First-principles data

formula & symmetry & theory & result & observed \\
\hline
indium monotelluride & Pm$\bar{3}$m & r2SCAN & magnetic moment 0.00 μB per atom & - \\
Ca$_3$AsN & P6$_3$/mmc & r2SCAN & electronic permittivity 8.13 & - \\
Tl$_2$TeCl$_6$ & R$\bar{3}$ & r2SCAN+rVV10 & volume 27.9 Å³ per atom & Tl2TeCl6 (Fm-3m): volume 28.68 Å³/atom (diffraction) \\
Na3PO2S2 & Fmm2 & r2SCAN+rVV10 & formation energy -1.70 eV per atom & - \\